r²SCAN, from the optical spectrum run on MgHf3N4 [Pm-3m], wavelength: 633, thickness: 10 finished: intraband plasma frequency = 6.70 eV
r²SCAN+rVV10 run on Bi2Mg [R-3m] finished: magnetic moment per atom = 0.00 Bohr magnetons per atom
r²SCAN+rVV10 run on Au3TaTe4 [P-43m], (311) surface finished: specific surface energy = 0.52 J m-2
HSE06 run on Li2Mg3Be12SiN12 [P-31m] finished: magnetic moment per atom = 0.00 Bohr magnetons per atom
r2SCAN run on PRuW(112) surface [Pnma] finished: electron work function = 4.45 eV
r²SCAN+U+rVV10 run on calcite-type vanadium(III) borate finished: formation energy from the elements = -2.64 eV per atom
r²SCAN+rVV10 run on tin(II) selenide (SnSe) [R-3m] finished: volume per atom = 29.1 Å³ per atom; vs measured: SnSe (Fm-3m): volume = 27.27 Å³/atom (diffraction)
anisotropic Eliashberg theory in PBEsol run on N3Ti3Zr [Cm] finished: superconducting critical temperature Tc (anisotropic Migdal–Eliashberg) = 0.6 K
r²SCAN with the gap of HSE06, with independent particles run on Li2Te2V [R-3m] finished: film extinction coefficient at 193 nm = 1.86, 193 nm refractive index (RI) of the film = 2.22
r²SCAN+U run on V2W3O12 [Pbcn] finished: density = 4.90 g/cm³, energy relative to competing phases = 44 meV per atom
r²SCANh run on N3NdW [Pna2_1] finished: density = 9.76 g/cm³, energy relative to competing phases = -61 meV per atom
HSE06 run on Mn3NbO8 [P1] finished: computed smallest direct band-gap energy Eg,dir = 2.61 eV, density = 5.39 g/cm³, energy relative to competing phases = 46 meV per atom
r2SCAN run on EuMgO8Si2Sr2 [P-1] finished: bulk modulus B0 = 111 GPa
G₀W₀@r²SCAN run on GaAl4 [R-3m] finished: G0W0 quasiparticle lifetime of electrons 2 eV above the Fermi level = 12.6 fs, G₀W₀ IMFP for 2 eV electrons = 18.1 nm, G₀W₀ IMFP for 5 eV electrons = 3.9 nm, inelastic lifetime τ of 2 eV holes in the G0W0 approximation = 12.5 fs, inelastic scattering length of holes at 2 eV in the G0W0 approximation = 17.9 nm
r²SCAN+rVV10 run on Al2HfS4 [P3m1], (11-20) surface finished: specific surface energy = 1.03 J m-2
Boltzmann equation in r²SCAN run on Al2GeSe [I-42d], temperature: 300 finished: directionally averaged lattice contribution to the thermal conductivity at room temperature (DFT, r2SCAN) = 22.6 W/m-K, smallest principal value of the lattice thermal conductivity tensor at room temperature from the Boltzmann transport equation with r²SCAN = 21.68 W/m-K, ratio of largest to smallest principal lattice thermal conductivity at room temperature from the phonon Boltzmann equation at the r²SCAN level = 1.06, mean relative spectral width of the phonon modes at room temperature from Boltzmann transport theory at the r²SCAN level = 0.80 %, r2SCAN BTE coherent share of κ_lat at room temperature = 1.00 %